We ran PBEsol on monoclinic ordered Ta$_{0.5}$Nb$_{0.5}$P (space group Pc, #7) and found that its lowest optical phonon frequency at Γ (imaginary shown as negative) is 137.3 1/cm.

We ran PBEsol on a (110)-oriented surface of zinc-blende titanium carbide (6.7 Å slab) and found that its electron affinity is 3.5 eV.

When MgGeTi2O6 (space group #146) is calculated with TASK, the hole conductivity effective mass (directional harmonic mean) is 3.698 m_0.

When a (101)-oriented surface of tetragonal Th$_3$Si$_2$ (space group P4/mbm, #127) (3.6 Å slab) is calculated with r2SCAN, the vacuum work function is 3.1 eV.

When Pt3TeS3Se2 (space group Cm) is calculated with r2SCAN+rVV10 (remark: doubtful), the electronic DOS in a window of about ±0.4 eV centered on the Fermi energy is 0.196 states/eV per atom.

When rhombohedral Y$_2$CSe (space group R-3m, #166) is calculated with MACE-MPA-0 (machine-learned potential), the arithmetic mean of the Voigt and Reuss shear moduli is 67.66 GPa, the polycrystalline Young's modulus (Hill) is 165.8 GPa, the stiffness matrix element C11 is 188.8 GPa, the stiffness matrix element C12 is 56.32 GPa, the stiffness matrix element C13 is 56.24 GPa and the stiffness matrix element C33 is 189.5 GPa.

When the (11-20) surface of HgZnS2 (space group R3m) (4.0 Å film) is calculated with PBEsol, the IP is 5.9 eV.

We ran PBE on the (11-20) surface of delafossite CuInO2 (space group R-3m) (10.1 Å film) and found that its IP is 4.6 eV.

We ran PBE on a (11-20)-oriented surface of hexagonal ZrMoN$_2$ (space group P-6m2, #187) (7.5 Å slab) and found that its electronic DOS in a window of about ±0.2 eV centered on the Fermi energy is 0.730 states/eV per atom.

When O$_{\mathrm{N}}$ (site 4 of 4) in rhombohedral ScAl$_5$N$_6$ (space group R3, #146) (1 in every 12 substituted) is calculated with r2SCAN, the net spin magnetic moment per cell is 0.907 μ_B and the maximum spin magnetic moment on a single atom is 0.150 μ_B.

We ran HSE06 on P$_{\mathrm{O}}$ (site 5 of 6) in monoclinic ordered KTa$_{0.5}$Nb$_{0.5}$O$_3$ (space group Pm, #6) (16.7% P doping) (remark: doubtful) and found that its net spin magnetic moment per cell is 0.333 μ_B and its maximum spin magnetic moment on a single atom is 0.142 μ_B.

We ran PET-OMAD-S (machine-learned potential) on CaF2-type AuIn$_2$ and found that its volume is 23 Å³/atom. Measurements on AuIn2 (Fm-3m) find a volume of 22.91 Å³/atom (diffraction).

We ran PBE+D3(BJ) on monoclinic BiSbSe$_2$Te (space group C2/m, #12) (remark: doubtful: the gap is so narrow that the bands may be inverted) and found that its electron effective mass m* is 0.11 m_0.

When a (11-20)-oriented surface of rhombohedral ordered AlP$_{0.5}$As$_{0.5}$ (space group R3m, #160) (3.9 Å slab) is calculated with r2SCAN (remark: doubtful: it includes the strain energy of another functional's geometry), the surface energy γ is 0.7 J/m².

We ran GFN1-xTB (tight binding) on triclinic ordered ScIn$_{0.5}$Ga$_{1.5}$Al$_3$P$_6$ (space group P1, #1) and found that its bulk modulus B$_0$ is 70 GPa.

When a (111)-oriented surface of nickel (6.1 Å slab) is calculated with PBE, the electronic DOS in a window of about ±0.2 eV centered on the Fermi energy is 1.900 states/eV per atom, the degree of spin polarisation around E$_F$ is -82.83 % and the maximum spin magnetic moment on a single atom is 0.698 μ_B.

We ran SevenNet-0 (machine-learned potential) on monoclinic ordered Sc$_{0.5}$Al$_{0.5}$N (space group Cm, #8) and found that its volume is 10 Å³/atom.

When monoclinic GaScSb$_2$SeTe$_5$ (space group Pm, #6) is calculated with PBE, the hole conductivity effective mass (directional harmonic mean) is 0.448 m_0.

When orthorhombic Zr$_3$CN$_2$ (space group Immm, #71) is calculated with PBE, the volume is 12 Å³/atom.

When a (100)-oriented surface of orthorhombic In$_2$NAs (space group Pmn2$_1$, #31) (3.9 Å slab) is calculated with PBE, the electron affinity is 3.6 eV.

We ran MACE-MPA-0 (machine-learned potential) on monoclinic ordered Si$_{0.5}$Ge$_{2.5}$N$_4$ (space group Cc, #9) and found that its formation enthalpy is -0.3 eV per atom.

We ran r2SCAN on a (010)-oriented surface of orthorhombic Ba$_3$Al$_2$Si$_2$ (space group Immm, #71) (5.0 Å slab) and found that its vacuum work function is 2.2 eV.

We ran SevenNet-0 (machine-learned potential) on V$_{\mathrm{Li}}^{0}$ in antifluorite lithium sulfide (space group Fm-3m, #225) (S-rich limit, 48-atom supercell) and found that its formation enthalpy is 0.0 eV.

We ran PBE on a (11-20)-oriented surface of rhombohedral ordered Ga$_{0.25}$Al$_{0.75}$Sb (space group R3m, #160) (4.4 Å slab) and found that its IP is 5.1 eV.